DFT results

tetragonal Cd2RhV5 in P-4m2, no. 115, at the lattice parameters of V5RhGa2 / DFT (PBEsol) / DOS within ~0.2 eV of EF: 1.170 states/eV per atom
L10 PtNi, +2.4% equibiaxial strain in (100) / HSE06 hybrid DFT / DOS within ~0.2 eV of EF: 0.373 states/eV per atom / electron spin polarization in an energy window around EF: -39.58 % / max. atomic spin moment ms: 1.324 μB / total energy per atom referenced to zero strain: 19.03 meV per atom / mean in-plane stress (negative in compression): 9.015 GPa; vs experiment: unstrained Ni0.5Pt0.5 (alloy, Fm-3m): ordered moment 0.28 μB (for Ni, magnetic diffuse neutron scattering)
hexagonal HfSe in P63/mmc, no. 194 / DFT (PBEsol) / DOS within ~0.2 eV of EF: 0.307 states/eV per atom / polycrystalline shear modulus in the Voigt-Reuss-Hill approximation: 92.79 GPa / Hill Young's modulus EH: 228.2 GPa / C11: 216.4 GPa / C12: 93.26 GPa / C13: 95.62 GPa
orthorhombic Bi5InSr2 in Cmmm, no. 65, [100], [010] shear strain component = +4.5% / r2SCAN meta-GGA / DOS within ~0.2 eV of EF: 0.595 states/eV per atom / shearing stress: 1.093 GPa
orthorhombic Pd3S in Cmcm, no. 63, +3% strain along [100], no Poisson relaxation / v2-sregTM / DOS within ~0.2 eV of EF: 0.423 states/eV per atom
tetragonal GaZnCuIr in I-4m2, no. 119 / DFT-LDA / DOS within ~0.2 eV of EF: 0.308 states/eV per atom / Fermi-surface average of vF: 7.364 10⁵ m/s
monoclinic Ga2CaSr2As4 in C2/m, no. 12, -2.4% equibiaxial strain in (001) / DFT (PBEsol) / DOS within ~0.2 eV of EF: 0.082 states/eV per atom / total energy per atom referenced to zero strain: 8.141 meV per atom / mean in-plane stress (negative in compression): -2.244 GPa
Au2Ag2Sn in C2/c / r2SCAN meta-GGA / DOS within ~0.2 eV of EF: 0.271 states/eV per atom
HfAgCuAl in F-43m / SCAN / DOS within ~0.2 eV of EF: 0.298 states/eV per atom / Fermi-surface average of vF: 7.944 10⁵ m/s
MnRuBr6 in C2/m, -2.4% biaxial strain in the (010) plane, other dimensions held / DFT-LDA / DOS within ~0.2 eV of EF: 0.865 states/eV per atom / electron spin polarization in an energy window around EF: -5.67 % / max. atomic spin moment ms: 4.012 μB
rhombohedral Cu2NiLa in R3m, no. 160 / TASK / DOS within ~0.2 eV of EF: 0.436 states/eV per atom / Fermi-surface average of vF: 4.244 10⁵ m/s
orthorhombic Co3Cr in Pmmn, no. 59 / PBEsol+SOC (remark: doubtful) / DOS within ~0.2 eV of EF: 0.961 states/eV per atom / max. atomic spin moment ms: 0.745 μB / largest absolute orbital contribution to an atom's magnetic moment: 0.024 μB
trigonal ReMoTiTe6 in P3m1, no. 156 / DFT-LDA (remark: doubtful) / DOS within ~0.2 eV of EF: 0.475 states/eV per atom
trigonal In3Au4Sb3 in P3m1, no. 156 / r²SCAN+D3(BJ) / DOS within ~0.2 eV of EF: 0.343 states/eV per atom
CoPd2Ni4 in R3m / DFT (PBEsol) / DOS within ~0.2 eV of EF: 1.473 states/eV per atom / electron spin polarization in an energy window around EF: -73.93 % / max. atomic spin moment ms: 1.794 μB
Cu3AsS3Se in Cm, -2.25% biaxial strain in the (010) plane / r²SCAN+D3(BJ) / DOS within ~0.2 eV of EF: 0.101 states/eV per atom
orthorhombic In4PtIrBa2 in Amm2, no. 38, +2% strain along [010], no Poisson relaxation / vdW-DF-C09 (remark: doubtful) / DOS within ~0.2 eV of EF: 0.420 states/eV per atom
orthorhombic Ga2Pd5Sr in Immm, no. 71, (100) plane strained biaxially by +2.4%, remaining dimensions unchanged / DFT (PBEsol) / DOS within ~0.2 eV of EF: 0.313 states/eV per atom / total energy per atom referenced to zero strain: 16.61 meV per atom / mean in-plane stress (negative in compression): 5.912 GPa
W2CoNi2Si4 in P3m1 / vdW-DF-cx / DOS within ~0.2 eV of EF: 0.331 states/eV per atom
monoclinic Sn2Cd3Se2Te3 in C2/m, no. 12 / DFT (PBEsol) / DOS within ~0.2 eV of EF: 0.171 states/eV per atom / polycrystalline shear modulus in the Voigt-Reuss-Hill approximation: 22.30 GPa / Hill Young's modulus EH: 58.45 GPa / Poisson's ratio (Voigt–Reuss–Hill average): 0.310 / polycrystalline P-wave velocity: 3.418 km s⁻¹ / polycrystalline shear wave velocity: 1.792 km s⁻¹
tetragonal Mo6AlNb in P4/mmm, no. 123, +3% equibiaxial strain in (001) / r2SCAN meta-GGA / DOS within ~0.2 eV of EF: 0.957 states/eV per atom / total energy per atom referenced to zero strain: 29.73 meV per atom / mean in-plane stress (negative in compression): 9.802 GPa
TaPt2Se3Te3 in P3m1 / HSE06+D3(BJ) / DOS within ~0.2 eV of EF: 0.304 states/eV per atom
trigonal Ni2PtFe3 in P3m1, no. 156, at the lattice parameters of Ru3PtNi2 / DFT-LDA / DOS within ~0.2 eV of EF: 1.405 states/eV per atom / electron spin polarization in an energy window around EF: -71.18 % / max. atomic spin moment ms: 2.715 μB / orbital magnetic moment of the most magnetic element: 0.082 μB
tetragonal AuSc2Mg2 in I4/mmm, no. 139 / r2SCAN meta-GGA / DOS within ~0.2 eV of EF: 0.765 states/eV per atom / polycrystalline shear modulus in the Voigt-Reuss-Hill approximation: 35.93 GPa / Hill Young's modulus EH: 90.18 GPa / C11: 94.39 GPa / C12: 47.53 GPa / C13: 47.19 GPa
tetragonal Fe4RuTi5 in P4/mmm, no. 123, +1.6% strain applied along the [110] axis / DFT-LDA / DOS within ~0.2 eV of EF: 0.373 states/eV per atom
hexagonal Sc2Se in P63mc, no. 186, at the lattice parameters of Sc2S / r2SCAN meta-GGA / DOS within ~0.2 eV of EF: 0.906 states/eV per atom
orthorhombic NbZrCN in Pmma, no. 51, (001) plane strained biaxially by +1%, remaining dimensions unchanged / r2SCAN meta-GGA / DOS within ~0.2 eV of EF: 0.230 states/eV per atom / total energy per atom referenced to zero strain: 4.881 meV per atom / mean in-plane stress (negative in compression): 6.800 GPa
tetragonal Ni2ZrAs2 in I4/mmm, no. 139, at the lattice parameters of ZrNi2P2 / r2SCAN meta-GGA / DOS within ~0.2 eV of EF: 0.358 states/eV per atom
tetragonal Co2CaAsP in I4mm, no. 107 / AM05 / DOS within ~0.2 eV of EF: 0.603 states/eV per atom / electron spin polarization in an energy window around EF: 23.69 % / max. atomic spin moment ms: 0.543 μB
rhombohedral NiCoNb2Si2 in R-3m, no. 166 / MGGAC / DOS within ~0.2 eV of EF: 0.779 states/eV per atom
Ta7Cr in I4/mmm / DFT-LDA / DOS within ~0.2 eV of EF: 1.275 states/eV per atom
rhombohedral Mo2VC2 in R-3m, no. 166 / AM05 / DOS within ~0.2 eV of EF: 0.551 states/eV per atom